DFT results

## α-V2O5, arsenic atom occupying a vanadium lattice site (As_V), 6.25% As
HSE06 results
remark: doubtful: it relaxed to a cell whose proportions differ from the given one's by over 8%
calculated largest E_g near the Fermi energy: 3.060 eV
calculated HOMO-LUMO gap: 3.060 eV
measured: undoped V2O5 (orthorhombic Pmmn): optical gap = 2.08 eV (powder, 300 K, UV-vis diffuse reflectance)

## palmierite-type Ba3Nb2O8
HSE06 results
calculated largest E_g near the Fermi energy: 6.149 eV
calculated HOMO-LUMO gap: 6.149 eV